When rock-salt rubidium fluoride is calculated with GGA-PBEsol, the volumetric mass density is 3.943 g cm⁻³, the average nearest-neighbor distance ⟨dNN⟩ is 2.802 Å, the cell length a is 5.604 Å and the mean Rb-site bond distance (CN = 6) is 2.802 Å. When it is measured, the density is 3.86 g/cm³ (halite type) and a = 5.64 Å (298 K).
We ran GGA-PBEsol on Na2Rb2TeSe (Imma) and found that its volumetric mass density is 3.217 g cm⁻³, its average nearest-neighbor distance ⟨dNN⟩ is 3.193 Å, its cell length a is 7.585 Å, its length of lattice vector b is 7.614 Å, its c-axis lattice parameter is 15.14 Å and its mean Na-site bond distance (CN = 10) is 3.524 Å.
When La₂Te₂HF (P-6m2) is calculated with HSE06, the volumetric mass density is 6.531 g cm⁻³, the average nearest-neighbor distance ⟨dNN⟩ is 2.739 Å, the cell length a is 4.268 Å, the c-axis lattice parameter is 8.912 Å and the mean Te-site bond distance (CN = 12) is 3.322 Å.
When HfFeGe (P6₃/mmc) is calculated with r²SCAN, the volumetric mass density is 10.77 g cm⁻³, the average nearest-neighbor distance ⟨dNN⟩ is 2.580 Å, the cell length a is 4.209 Å, the c-axis lattice parameter is 6.169 Å and the mean Hf-site bond distance (CN = 14) is 2.908 Å.
When CaCo2Ge2 (I4/mmm) is calculated with r²SCAN, the volumetric mass density is 6.324 g cm⁻³, the average nearest-neighbor distance ⟨dNN⟩ is 2.468 Å, the cell length a is 3.935 Å, the c-axis lattice parameter is 10.28 Å and the mean Ge-site bond distance (CN = 4) is 2.310 Å. In experiments on it, a = 4, c = 10.33 Å.
When cadmium(II) selenide (P6₃/mmc) is calculated with GGA-PBEsol, the volumetric mass density is 6.997 g cm⁻³, the average nearest-neighbor distance ⟨dNN⟩ is 2.832 Å, the cell length a is 3.993 Å, the c-axis lattice parameter is 6.580 Å and the mean Cd-site bond distance (CN = 6) is 2.832 Å. Measurements on CdSe (hexagonal, P63mc) find a density of 5.67 g/cm³.
We ran r²SCAN on FeCu₂Al₄ (R3m) (ordered R3m structure with 50% unlike-atom pairs) and found that its volumetric mass density is 5.069 g cm⁻³ and its average nearest-neighbor distance ⟨dNN⟩ is 2.440 Å.
We ran r²SCAN on face-centered cubic platinum (uniaxial strain ε = -1.2% along [001]) and found that its volumetric mass density is 21.15 g cm⁻³, its average nearest-neighbor distance ⟨dNN⟩ is 2.780 Å, its shortest Pt nearest-neighbour distance is 2.780 Å, its longest Pt–neighbour distance in the first coordination sphere is 2.804 Å and its average Poisson strain is 0.535 %. In the lab, unstrained Pt (cubic, Fm-3m) shows a density of 21450 kg/m³ (293 K).
When PbHg3Te4 (Amm2) is calculated with r²SCAN, the volumetric mass density is 7.093 g cm⁻³, the average nearest-neighbor distance ⟨dNN⟩ is 2.892 Å, the cell length a is 4.702 Å, the length of lattice vector b is 9.770 Å, the c-axis lattice parameter is 13.45 Å and the mean Pb-site bond distance (CN = 4) is 3.097 Å.
When Ca2P2O7 (C2/m) is calculated with r²SCAN, the volumetric mass density is 2.940 g cm⁻³, the average nearest-neighbor distance ⟨dNN⟩ is 1.672 Å, the cell length a is 6.874 Å, the length of lattice vector b is 9.127 Å, the c-axis lattice parameter is 4.659 Å and the angle β between the conventional lattice vectors a and c is 100.8 degrees. In the lab, Ca2P2O7 (phase not stated) shows a density of 3.09 g/cm³ (288 to 298 K).
When body-centered cubic metallic lead (uniaxial strain ε = +1% along [001]) is calculated with r²SCAN, the volumetric mass density is 11.12 g cm⁻³, the average nearest-neighbor distance ⟨dNN⟩ is 3.426 Å, the shortest Pb nearest-neighbour distance is 3.426 Å, the longest Pb–neighbour distance in the first coordination sphere is 3.426 Å and the average Poisson strain is -0.606 %. In experiments on unstrained Pb (Fm-3m), the density is 11340 kg/m³ (sheet).
When Na3ReH6 (Fm-3m) is calculated with r²SCAN, the volumetric mass density is 3.767 g cm⁻³, the average nearest-neighbor distance ⟨dNN⟩ is 1.985 Å, the cell length a is 7.723 Å and the first-shell ⟨d⟩ at the Na site is 2.610 Å.
When WSTe (P3m1) is calculated with r2SCAN+rVV10, the volumetric mass density is 8.744 g cm⁻³, the average nearest-neighbor distance ⟨dNN⟩ is 2.525 Å, the cell length a is 3.340 Å, the c-axis lattice parameter is 20.26 Å and the mean W-site bond distance (CN = 3) is 2.407 Å.
We ran r2SCAN+rVV10 on MoTi₂S₄Se₂ (P-3m1) and found that its volumetric mass density is 4.494 g cm⁻³, its average nearest-neighbor distance ⟨dNN⟩ is 2.444 Å, its cell length a is 3.392 Å, its c-axis lattice parameter is 17.73 Å and its mean Ti-site bond distance (CN = 6) is 2.468 Å.
When VCrGaC (P6₃mc) is calculated with GGA-PBEsol, the volumetric mass density is 6.867 g cm⁻³, the average nearest-neighbor distance ⟨dNN⟩ is 2.126 Å, the cell length a is 2.872 Å, the c-axis lattice parameter is 12.50 Å and the mean Cr-site bond distance (CN = 3) is 1.947 Å.
When Ti₄RuAl₅ (P4/mmm) is calculated with r²SCAN, the volumetric mass density is 4.535 g cm⁻³, the average nearest-neighbor distance ⟨dNN⟩ is 2.736 Å, the cell length a is 2.895 Å, the c-axis lattice parameter is 18.67 Å and the mean Ru-site bond distance (CN = 12) is 2.642 Å.